Benchmark for Sc2MgSe4 spinel

Lattice constant a. Calculations give 11.17 Å with HSE06 hybrid DFT, 11.22 Å with GGA-PBE, 11.18 Å with r2SCAN meta-GGA and 11.09 Å with GGA-PBEsol. In the lab it is 11.118 Å (spinel) and 11.128 Å (powder X-ray diffraction).

Band gap. Calculations give 1.25 eV with TM, 1.00 eV with GGA-PBEsol, 2.47 eV with an optimally tuned hybrid with spin-orbit coupling, 1.87 eV with mBJ, 2.56 eV with DSH, 1.07 eV with GGA-PBE, 2.71 eV with GW (G0W0@r²SCAN), 1.53 eV with SCAN, 1.53 eV with r2SCAN meta-GGA, 1.01 eV with rVV10, 1.12 eV with PW91, 0.88 eV with DFT-LDA, 1.90 eV with HSE06, with r²SCAN's spin-orbit correction and 2.03 eV with HSE06 hybrid DFT. Measurements give 2.3 eV (optical gap, a weak edge, below a stronger one near 2.8 eV, at 295 K, from a Tauc plot of absorption, on a powder).